Computed values

formula & symmetry & system & method & remark & volume [Å³/atom] & experiment \\
\hline
Ni$_{3}$Al (trinickel aluminide) & Fm-3m & under 6 GPa & MACE-MPA-0 (machine-learned potential) & - & 11 & - \\
Mo$_{2}$SSe$_{3}$ & P3m1 & biaxial ε$_{∥}$ = +0.75%, (0001) plane & DFT (LDA) & - & 19 & - \\
luberoite (Pt$_{5}$Se$_{4}$) & - & biaxial ε$_{∥}$ = -4.5%, (001) plane & DFT (r2SCAN) & - & 18 & unstrained Pt5Se4 (P21/c): volume = 18.35 Å³/atom (diffraction) \\
MgZnSSe & P3m1 & [0001] axis strained uniaxially by +0.8% & PET-OMAD-S (machine-learned potential) & - & 23 & - \\
TiTa$_{3}$ & R-3m & - & MACE-MPA-0 (machine-learned potential) & - & 18 & - \\
ZrS$_{3}$ (zirconium trisulfide) & P2$_{1}$/m & biaxial ε$_{∥}$ = -2%, (001) plane & MACE-MPA-0+D3(BJ) (machine-learned potential) & - & 20 & - \\
TiMo2Si2C5 & R3m & - & SevenNet-0 (machine-learned potential) & - & 12 & - \\
HfZr$_{2}$Ti$_{2}$N$_{5}$ & R-3m & biaxial ε$_{∥}$ = -1.6%, (0001) plane & DFT-PBEsol & - & 11 & - \\
L10 MnPd & P4/mmm & - & DFT (LDA) & not the ground state & 14 & volume = 14.84 Å³/atom (diffraction) \\
Ba$_{3}$CrF$_{10}$ & Cmcm & - & PBE+U & - & 16 & - \\
RbBiO$_{3}$ & Pm-3m & [110] axis strained uniaxially by -0.8% & PET-OMat-S (machine-learned potential) & - & 16 & - \\
Al$_{2}$B$_{4}$N$_{5}$P & Cm & under 0.5 GPa & rVV10 & - & 12 & - \\